Computed values

At the DFT (LDA) level, the (010) surface of Ta3W2Mo3 [Immm] (9.0 Å film) shows a theoretical band gap of 0.00 eV.
According to PET-MAD-S 1.6 (machine-learned potential), GaAlIn4P3Sb3 [Pmm2] has a formation energy of -0.31 eV per atom.
At the DFT-r2SCAN level, a neutral Al vacancy (site 2 of 4) in Ga2Al2N3As [P1] (32-atom cell, from the pure elements) shows a ΔEf of 5.16 eV.
According to DFT-HSE06, a neutral In antisite on the Ag site in SrAgIn2 [Cmcm] (supercell size: 32 atoms) has a DOS near EF (about ±0.4 eV) of 0.304 states/eV per atom.
According to DFT-r2SCAN, Zr5NbFe3Zn3 [Cmm2] has a density of 7.374 g/cc, an average nearest-neighbor distance ⟨dNN⟩ of 2.741 angstrom, an a-axis length of 4.599 angstrom, a length of lattice vector b of 13.80 angstrom, a length of lattice vector c of 6.479 angstrom and a mean separation ⟨d⟩ between niobium and its 12 closest neighbors of 2.904 angstrom.
At the HSE06+D3 level, zirconium disulfide [R-3m] shows a theoretical minimum direct band gap of 2.575 eV and a direction-averaged hole mass mh (harmonic mean) of 0.833 m_0.
At the BEEF-vdW level, Ti3PtO [I4/mcm] (remark: doubtful: it includes the strain energy of another functional's geometry) shows a formation energy of -1.46 eV per atom.
According to SCAN, Ba2BiNbO6 [R3] has a theoretical largest gap near EF of 3.194 eV and a theoretical energy of the lowest unoccupied state relative to the highest occupied state of 3.194 eV. Experimentally, Ba2BiNbO6 (double perovskite, R-3) has a band gap of 2.8 eV (film, 300 K, UV-vis-NIR absorption).
According to rVV10, FrICl2 [R-3m] has an electron effective mass m* of 0.68 m_0.
According to DFT-r2SCAN, VCr3 (110) [Cmcm] (9.3 Å slab) has a DOS near EF (about ±0.2 eV) of 0.735 states/eV per atom.
According to DFT-PBEsol, a Ge dopant on a C site in Si5C [Cmc2_1] (on 1 of 6 sublattice sites) has a substitution energy of -1.11 eV.
According to PET-OMat-S (machine-learned potential), HfNb2Si2 (100) [P4/mbm] (10.2 Å slab) has a surface energy of 2.40 J m⁻².
At the DFT-PBEsol level, Au substituting for Pd in PdGa5 [I4/mcm] (1 in 4) shows a substitution energy of 1.19 eV.
At the DFT (LDA) level, a neutral I vacancy defect (site 1 of 2) in a sheet of zirconium diiodide (supercell size: 36 atoms) shows a M_tot per cell of 1 Bohr magnetons and a highest spin moment of any atom of 0.335 Bohr magnetons.
According to r²SCAN+rVV10, Ni3CuAl6 [P3m1] has a formation energy of -0.55 eV per atom.
At the DFT (LDA) level, Co2Cu2Al (001) [I4/mmm] (7.1 Å slab) shows a surface energy of 2.15 J m⁻².